Computed values

* tetragonal Li6S2Se (space group I4/mmm): PET-OMat-S (machine-learned potential) (remark: without LO-TO splitting) highest optical phonon frequency at Γ 467 cm^-1
* monoclinic HgPb2Sn2Te5 (space group Cm): r2SCAN calculated minimum direct band gap 0.553 eV
* rhombohedral BaF6Ru (space group R-3m): r2SCAN (remark: without LO-TO splitting) highest optical phonon frequency at Γ 614 cm^-1
* monoclinic BeMg3S3Se (space group Cm): r2SCAN mean atomic volume 21.3 Å3/atom
* TaW2C2 (space group Immm): PBEsol mean atomic volume 11.9 Å3/atom
* tetragonal AuGaS2 (space group I-42d): HSE06 density ρ 6.451 g/cm3, average nearest-neighbor distance 2.352 angstrom, cell length a 5.656 angstrom, c-axis lattice parameter 10.65 angstrom, average Au-site bond length (4 nearest neighbors) 2.516 angstrom
* InGa3P3Sb (space group R3m), +1% biaxial strain in the (0001) plane: r²SCANh calculated minimum direct band gap 0.445 eV
* Ga4AlPAs4 (space group R3m), -2.25% biaxial strain in the (0001) plane: HSE06 out-of-plane strain ε_⊥ for the (0001) orientation 1.040 %
* HgSbO2I (space group P21/m): r²SCAN0 calculated minimum direct band gap 3.545 eV
* trigonal ordered Ga0.625In0.375As (space group P3m1): PBEsol (remark: without LO-TO splitting) highest optical phonon frequency at Γ 260 cm^-1
* rhombohedral BiBr6CsLi2 (space group R-3): MS1 (remark: doubtful: it includes the strain energy of another functional's geometry) E_f -1.41 eV per atom
* tetragonal AgHgNaSiTe4 (space group I-4): PBEsol E_f -0.23 eV per atom
* cubic Cr4HfNb (space group F-43m), +1.5% biaxial strain in the (110) plane: r2SCAN mean atomic volume 14.4 Å3/atom
* TaWTi2C4 (space group P3m1): PBEsol E_f -0.23 eV per atom
* tetragonal H2K2Pd (space group I4/mmm): PET-OMat-S (machine-learned potential) (remark: without LO-TO splitting) highest optical phonon frequency at Γ 1637 cm^-1
* tetragonal AuBaIn3 (space group I4mm): r2SCAN e-ph resistivity at 300 K (I ∥ ab) 15.78 uOhm cm, ρ_ph(300 K) along c 22.83 uOhm cm, λ_ep 0.418, mean free path of electrons at 300 K 9.566 nm
* tetragonal GaNSc2Y (space group P4/mmm): HSE06 (remark: doubtful: it includes the strain energy of another functional's geometry) E_f -1.18 eV per atom
* cubic ordered Sc0.25In0.75N (space group P-43m): r2SCAN max. Γ phonon freq. (computed cell) 617.6 cm^-1, energy of mixing ΔE_mix (reference states: InN and ScN, both in space group F-43m) 5.054 meV/atom
* vacancy-ordered double perovskite Cl6PtRb2 (space group Fm-3m): DD-r²SCANH calculated bandgap energy 4.93 eV
* cubic Al4N3P (space group P-43m), at 16 GPa: r2SCAN mean atomic volume 11.6 Å3/atom
* monoclinic Ba2H2I2OS (space group Cm): r2SCAN calculated minimum direct band gap 3.973 eV
* monoclinic Ca6SSe3Te2 (space group C2/m): LDA (remark: doubtful) electron band mass 0.39 mₑ
* orthorhombic FeO3Ti (space group Amm2): PBEsol (remark: without LO-TO splitting) highest optical phonon frequency at Γ 643 cm^-1; vs lab value: FeO3Ti (ilmenite, R-3): highest zone-centre phonon 681.7 cm⁻¹ (300 K, Raman spectroscopy)
* trigonal IO6ScSn (space group P312), +1.2% biaxial strain in the (0001) plane: r2SCAN mean atomic volume 14.3 Å3/atom